PBE predicts that orthorhombic ordered Zr₀.₇₅Ti₀.₂₅N (space group No. 47) (biaxial ε_∥ = +1.6%, (010) plane) has a volume of 11.9 Å³ per atom.
PET-OMat-S (machine-learned potential) gives orthorhombic HfVW₂Si₄ (hafnium vanadium tungsten silicide) (space group No. 25) a volume of 15.3 Å³ per atom.
PET-OMat-S+D3(BJ) (machine-learned potential) gives WMo3S8 (space group Pmm2) a volume of 17.5 Å³ per atom.
MACE-MPA-0 (machine-learned potential) predicts that trigonal Hg₂PBr (space group No. 156) has a volume of 27.3 Å³ per atom.
PBE predicts that InGaSb2 (space group P3m1) has a volume of 33.6 Å³ per atom.
MACE-MPA-0+D3(BJ) (machine-learned potential) predicts that CsPbClBr2 (space group P4/mmm) has a volume of 40.1 Å³ per atom.
LDA predicts that trigonal SnWSeTe₃ (space group No. 156) (3 GPa) has a volume of 24.6 Å³ per atom.
PBEsol predicts that tetragonal Sn₂GeSiO₈ (space group No. 82) has a volume of 10.1 Å³ per atom.
r²SCAN predicts that tetragonal YPbPS (space group No. 123) (biaxial ε_∥ = +2.4%, (001) plane) has a volume of 25.6 Å³ per atom.
PET-MAD-S 1.6 (machine-learned potential) gives rhombohedral Al₄Zr₂C₅ (aluminum zirconium carbide) (space group No. 166) (biaxial ε_∥ = +1.5%, (0001) plane) a volume of 12.4 Å³ per atom. In the lab, unstrained Al4Zr2C5 (R3m) shows a volume of 11.86 Å³/atom (diffraction).
revPBE predicts that rhombohedral ordered SnS₀.₅Se₀.₅ (space group No. 166) has a volume of 27.0 Å³ per atom.
PBE+D3 predicts that InAlS3 (space group R32) has a volume of 19.7 Å³ per atom.
PBE predicts that hexagonal Sm₂Co₁₂P₇ (samarium cobalt phosphide) (space group No. 174) has a volume of 12.2 Å³ per atom.
MACE-MPA-0+D3(BJ) (machine-learned potential) predicts that orthorhombic NbVO₅ (niobium vanadium oxide) (space group No. 62) (biaxial ε_∥ = +1.2%, (001) plane) has a volume of 17.3 Å³ per atom.
PBEsol predicts that zinc-blende InSb (space group No. 216) has a volume of 34.5 Å³ per atom. When it is measured, the volume is 33.85 Å³/atom (diffraction).
PBE gives orthorhombic NaZnHCl₂ (space group No. 47) (5 GPa) a volume of 15.9 Å³ per atom.
PBE gives monoclinic PbSi₃ (lead silicide) (space group No. 12) a volume of 24.6 Å³ per atom.
r²SCAN gives monoclinic Ga₇SbAs₈ (space group No. 6) a volume of 24.0 Å³ per atom.
PBE predicts that inverse Heusler Mn2RuSi (space group F-43m) (remark: doubtful) has a volume of 12.1 Å³ per atom.
MACE-MPA-0 (machine-learned potential) gives MnFeNiAl (space group F-43m) a volume of 11.9 Å³ per atom.
PBE predicts that tetragonal Al-Cu compound AlCu (space group No. 123) has a volume of 13.6 Å³ per atom. In experiments on AlCu (C2/m), the volume is 14.03 Å³/atom (diffraction).
PBE gives tetragonal TaVC₂ (tantalum vanadium carbide) (space group No. 123) a volume of 10.2 Å³ per atom.
GFN1-xTB (tight binding) gives rhombohedral Ti₈C₅ (titanium carbide) (space group No. 166) (uniaxially strained by -0.75% along [0001]) a volume of 11.8 Å³ per atom.
PBEsol gives hexagonal Ru-Rh compound Ru₅Rh (space group No. 187) a volume of 13.4 Å³ per atom.
PBE predicts that tetragonal Li-Cr-Zn compound Li₃Cr₂Zn₃ (space group No. 99) (biaxial ε_∥ = +1%, (001) plane) has a volume of 15.9 Å³ per atom.
GFN1-xTB (tight binding) predicts that hexagonal Ge₅C (space group No. 189) has a volume of 19.7 Å³ per atom.
r²SCAN+D3(BJ)-ATM predicts that orthorhombic ZrSnHf₂Si₄O₁₆ (space group No. 71) (biaxial ε_∥ = -2.4%, (001) plane) has a volume of 9.8 Å³ per atom.
PET-MAD-S 1.6 (machine-learned potential) predicts that tetragonal Tl₂Pb₂CuO₆ (thallium lead copper oxide) (space group No. 139) (7.5 GPa) has a volume of 13.9 Å³ per atom.
PBEsol predicts that YAlO3 (space group R-3c) has a volume of 10.0 Å³ per atom. Experiment gives YAlO3 (P63/mmc) a volume of 12.34 Å³/atom (diffraction).
PBEsol gives tetragonal SrTiO₃ (strontium titanium oxide) (space group No. 127) a volume of 11.9 Å³ per atom. In experiments on SrTiO3 (Pm-3m), the volume is 11.85 Å³/atom (diffraction).
vdW-DF-cx predicts that SnGeSeTe (space group R3m) has a volume of 26.8 Å³ per atom.
rev-vdW-DF2 predicts that β-SnSe (space group No. 63) (biaxial ε_∥ = +0.75%, (010) plane) has a volume of 27.2 Å³ per atom. As measured, unstrained SnSe (Fm-3m) has a volume of 27.27 Å³/atom (diffraction).